| formula | space group | functional | calculated lowest direct bandgap [eV] | calculated band gap in the presence of spin-orbit coupling [eV] | expt. |
|---|---|---|---|---|---|
| rutile-type ZrO2 | P42/mnm | HSE06 | 5.23 | 5.21 | ZrO2 (monoclinic, P21/c): smallest direct gap = 5.3 eV (electron energy loss spectroscopy); ZrO2 (phase not stated): band gap = 5.8 eV (gate oxide) |